Computed values

According to hybrid DFT (HSE06), Co2MnIn [Fm-3m] (remark: doubtful; without LO-TO splitting) has a highest optical phonon frequency at Γ of 220 cm^-1.
At the hybrid DFT (HSE06) level, ZnPb<sub>3</sub>S<sub>3</sub>Se [No. 160] (remark: without LO-TO splitting) shows a highest optical phonon frequency at Γ of 249 cm^-1.
According to DFT (r2SCAN), Ge3Si2C [P3m1] (+1% biaxial strain in the (10-10) plane, other dimensions held) (remark: without LO-TO splitting) has a highest optical phonon frequency at Γ of 734 cm^-1.
According to optPBE-vdW, PbLaS<sub>2</sub>F [No. 129] (remark: without LO-TO splitting) has a highest optical phonon frequency at Γ of 352 cm^-1.
According to BEEF-vdW, Mg2Rh [I4/mcm] (remark: without LO-TO splitting) has a highest optical phonon frequency at Γ of 312 cm^-1.
According to DFT-PBEsol, BeTe [F-43m] (-1% uniaxial strain along [001]) (remark: without LO-TO splitting) has a highest optical phonon frequency at Γ of 474 cm^-1. When BeTe (F-43m) is measured, the highest zone-centre phonon is 461 cm⁻¹ (film, Raman scattering).
According to PET-OMAD-S+D3(BJ) (machine-learned potential), Cs<sub>2</sub>MgC<sub>2</sub>O<sub>6</sub> [No. 166] (remark: doubtful: it relaxed to a cell whose proportions differ from the given one's by over 8%; without LO-TO splitting) has a highest optical phonon frequency at Γ of 1408 cm^-1.
At the DFT-PBEsol level, SrZn<sub>2</sub>AgGa [No. 107] (remark: without LO-TO splitting) shows a highest optical phonon frequency at Γ of 190 cm^-1.
According to hybrid DFT (HSE06), Cu<sub>3</sub>ZnAl<sub>2</sub> [No. 123] (remark: without LO-TO splitting) has a highest optical phonon frequency at Γ of 313 cm^-1.
According to hybrid DFT (HSE06), TiNbMoCu [F-43m] (remark: without LO-TO splitting) has a highest optical phonon frequency at Γ of 239 cm^-1.
At the DFT-PBEsol level, Co<sub>2</sub>RuSn [No. 225] (remark: without LO-TO splitting) shows a highest optical phonon frequency at Γ of 225 cm^-1.
According to PET-OMAD-S (machine-learned potential), CuBS2 [P21] (remark: without LO-TO splitting) has a highest optical phonon frequency at Γ of 866 cm^-1.
At the MACE-MPA-0 (machine-learned potential) level, Ta<sub>2</sub>Ru<sub>3</sub>IrAl<sub>2</sub> [No. 99] (remark: without LO-TO splitting) shows a highest optical phonon frequency at Γ of 346 cm^-1.
At the BEEF-vdW level, SrCo<sub>2</sub>In<sub>2</sub> [No. 139] (remark: without LO-TO splitting) shows a highest optical phonon frequency at Γ of 271 cm^-1.
According to DFT (r2SCAN), CdZn<sub>6</sub>S<sub>7</sub> [No. 160] (remark: without LO-TO splitting) has a highest optical phonon frequency at Γ of 348 cm^-1.
At the DFT-PBEsol level, Ca<sub>3</sub>Ga<sub>2</sub>As<sub>4</sub> [No. 15] (keeping the Ca<sub>3</sub>Ga<sub>2</sub>P<sub>4</sub> lattice) (remark: without LO-TO splitting) shows a highest optical phonon frequency at Γ of 303 cm^-1.